| formula | symmetry | system | experiment | theory | remark | volume [Å^3/atom] |
|---|---|---|---|---|---|---|
| HfCo4Zn | F-43m | - | - | PBEsol | - | 12.2 |
| RhV | Cmmm | - | RhV (P4/mmm): volume 13.58 Å³/atom (diffraction) | HSE06 | - | 13.2 |
| ordered PbSe$_{0.5}$S$_{0.5}$ | P4/nmm | (2,2) superlattice | - | HISS | - | 27.8 |
| ZnAu$_{2}$GeTe$_{4}$ | I$\bar{4}$ | - | - | PET-OMat-S (machine-learned potential) | - | 31.0 |
| MoCrAs$_{4}$ | P$\bar{3}$m1 | (2,2) superlattice | - | MACE-MPA-0 (machine-learned potential) | doubtful: it relaxed to a cell whose proportions differ from the given one's by over 8% | 17.7 |
| In2Au4BiSb | Amm2 | 1 + 1 superlattice | - | r2SCAN | - | 22.5 |
| 4H-ZnSe | P63mc | - | ZnSe (F-43m): volume 22.76 Å³/atom (diffraction) | SevenNet-0 (machine-learned potential) | - | 23.7 |
| delafossite CuAlO2 | R-3m | - | volume 10.04 Å³/atom (diffraction) | rigid-ion Morse (force field) | - | 9.8 |
| MoWAsPBr₂ | P3m1 | 1/1 superlattice | - | r²SCAN+rVV10 | - | 19.9 |
| Pd$_{4}$YCaSi$_{2}$P$_{2}$ | Pmn2$_{1}$ | (2,2) superlattice | - | r2SCAN | - | 16.8 |
| AlB$_{2}$ | P6/mmm | - | - | LDA | - | 8.2 |
| GeHfO$_{3}$ | R3m | - | - | r2SCAN | - | 13.9 |